Task: estimate the HSE06 result for the lutetium zirconium silicide LuZrSi₂ [No. 38].
Answer: mean Fermi speed 5.211 10⁵ m/s, Hill-averaged shear modulus GH 84.39 GPa, Hill Young's modulus EH 206.3 GPa, ν (Hill average) 0.222, speed of sound (longitudinal, polycrystalline) 5.737 km s⁻¹ and transverse acoustic velocity vT in polycrystalline form 3.428 km s⁻¹

Task: estimate the r²SCAN result for α-Ti [P63/mmc].
Answer: mean Fermi speed 2.971 10⁵ m/s

Experiment gives unstrained CoNi3 (alloy, Fm-3m) an ordered moment of 1.9 μB (for Co, neutron diffuse scattering).
Q: What does N12 give for CoNi₃ intermetallic [No. 187] (+0.5% (0001) biaxial strain)?
A: The mean Fermi speed is 2.258 10⁵ m/s, the spin polarisation in the vicinity of the Fermi level is -79.38 %, the maximum atom-resolved spin moment is 1.627 Bohr magnetons, the strain energy Es is 0.476 meV/atom and the mean in-plane stress (negative in compression) is 1.994 GPa.

Task: estimate the optB88-vdW result for InBi₂ intermetallic [No. 191] (under uniaxial strain of +0.8% in the [11̄00] direction) (remark: doubtful).
Answer: mean Fermi speed 10.02 10⁵ m/s

Task: estimate the r²SCAN result for ordered AuCd₀.₅Zn₀.₅ [No. 123] (Cmmm symmetry prior to relaxation) (remark: doubtful).
Answer: mean Fermi speed 14.69 10⁵ m/s and energy per atom referenced to the P4/mmm structure 51.22 meV/atom

Q: What does r²SCAN give for ordered Sn₀.₅Ge₀.₅ [No. 12] (-2.4% (010) biaxial strain) (remark: doubtful)?
A: The mean Fermi speed is 9.587 10⁵ m/s.

Q: What does WC give for L12 Pt₃Ag [No. 221] (under uniaxial strain of -1% in the [110] direction)?
A: The mean Fermi speed is 4.195 10⁵ m/s.

Q: What does rev-vdW-DF2 give for TiSe2 [R-3m] (+2.4% biaxial strain in the (0001) plane, other dimensions held)?
A: The mean Fermi speed is 3.286 10⁵ m/s, the strain energy Es is 8.993 meV/atom and the mean in-plane stress (negative in compression) is 2.727 GPa.

Q: What does LDA give for AgPt [P4/mmm] (remark: doubtful)?
A: The mean Fermi speed is 5.343 10⁵ m/s.

Task: estimate the r2SCAN-L result for L12 PtCu₃ (+3% axial strain along [110] at fixed cross-section) (remark: doubtful).
Answer: mean Fermi speed 5.715 10⁵ m/s

Task: estimate the AM05 result for YbPt intermetallic [No. 221] (+1.2% (111) biaxial strain).
Answer: mean Fermi speed 0.374 10⁵ m/s

Task: estimate the SCAN+rVV10 result for InNbPt₂ intermetallic [No. 123] (remark: doubtful).
Answer: mean Fermi speed 4.465 10⁵ m/s

Task: estimate the optB88-vdW result for ZnBi₂ intermetallic [No. 164].
Answer: mean Fermi speed 6.993 10⁵ m/s

Q: What does sX-LDA give for SrZrPI [No. 160]?
A: The mean Fermi speed is 1.693 10⁵ m/s.

Q: What does rVV10 give for RuPtRhAl intermetallic [No. 216] (at the lattice parameters of RuPtNiAl)?
A: The mean Fermi speed is 2.060 10⁵ m/s.

Q: What does HSE06 give for BaSn₂ intermetallic [No. 191] (remark: doubtful)?
A: The mean Fermi speed is 5.695 10⁵ m/s.